Calculated properties

crystal & symmetry & system & theory & remark & result & measured \\
\hline
Rb3Al2GaBi3H3 & R3 & - & GW (G0W0 from r²SCAN) & - & theoretical minimum direct energy gap 1.048 eV & - \\
CdLi2I4 & P-42m & biaxially strained by -1.2% in the (001) plane & r²SCAN+D3(BJ)-ATM & - & theoretical minimum direct energy gap 3.071 eV & - \\
LuNaTe2 & P-3m1 & - & PBEsol+D3(BJ)+SOC & - & theoretical minimum direct energy gap 1.589 eV & - \\
zinc-blende SiGe & F-43m & at 4.5 GPa & LDA & - & theoretical minimum direct energy gap 2.134 eV & - \\
HgBr3 & C2 & - & HSE06 & doubtful: it relaxed to a cell whose proportions differ from the given one's by over 8% & theoretical minimum direct energy gap 3.257 eV & - \\
GeS2 & I-42d & at 2 GPa & evGW@r²SCAN & - & theoretical minimum direct energy gap 4.389 eV & - \\
ZnHgCd2Se4 & Cm & biaxially strained by -1.6% in the (001) plane & B3PW91 & - & theoretical minimum direct energy gap 1.397 eV & - \\
rhombohedral Al4C3 & R-3m & uniaxial strain ε = -3% along [1-100] & TASK & - & theoretical minimum direct energy gap 2.633 eV & - \\
ellisite (Tl3AsS3) & R3m & constrained to the Tl3SbS3 lattice & GLLB-SC & - & theoretical minimum direct energy gap 2.598 eV & - \\
SnCdBr6 & R-3 & - & DD-r²SCANH & - & theoretical minimum direct energy gap 2.632 eV & - \\
In4AlP4As & Imm2 & +3% biaxial strain in the (010) plane, other dimensions held & r²SCANh & - & theoretical minimum direct energy gap 1.290 eV; E_strain 22.79 meV per atom; average of the two in-plane principal stresses (tension taken as positive) 4.577 GPa & - \\
AlIn3P2N2 & Pmm2 & - & HSE12s & - & theoretical minimum direct energy gap 0.409 eV & - \\
CaIrO3-type MgGeO3 & - & - & GGA-PBEsol & - & theoretical minimum direct energy gap 2.788 eV & MgGeO3 (Pbca): optical gap = 5.68 eV (polycrystal, 295 K, diffuse reflectance) \\
anhydrite (CaSO4) & - & - & MN15 & - & theoretical minimum direct energy gap 10.31 eV & - \\
AlInSbBi & Pmm2 & -2.4% (010) biaxial strain, out-of-plane dimension fixed & HSE06 & - & theoretical minimum direct energy gap 0.422 eV & - \\
HgPbF6 & R-3 & - & DD-r²SCANH & - & theoretical minimum direct energy gap 5.167 eV & - \\
HgSn2Pb2S5 & Cm & biaxially strained by +0.75% in the (010) plane & GGA-PBEsol & - & theoretical minimum direct energy gap 0.395 eV & - \\
Ag2TeI4 & I4/m & -1.6% biaxial strain in the (100) plane & SOGGA11-X & - & theoretical minimum direct energy gap 4.016 eV & - \\
Ge2Si3 & Cm & - & r²SCAN+rVV10 & - & theoretical minimum direct energy gap 1.019 eV & - \\
GaAl2BN4 & I-42m & at 3 GPa & AM05 & - & theoretical minimum direct energy gap 3.041 eV & - \\
AsS2 & C2/m & - & HSEsol & - & theoretical minimum direct energy gap 1.952 eV & - \\
HgMgS2 & Pmc2_1 & - & HSE06 & - & theoretical minimum direct energy gap 2.198 eV & - \\
Zn2MgO3 & I-4m2 & at 4 gigapascals & HSE06 & - & theoretical minimum direct energy gap 3.122 eV & Zn2MgO3 (alloy, P63mc): band gap = 3.99 eV (film, optical transmission) \\
AlKCs2F6 & Fm-3m & constrained to the Cs2KSbF6 lattice & HSE06 & - & theoretical minimum direct energy gap 7.555 eV & - \\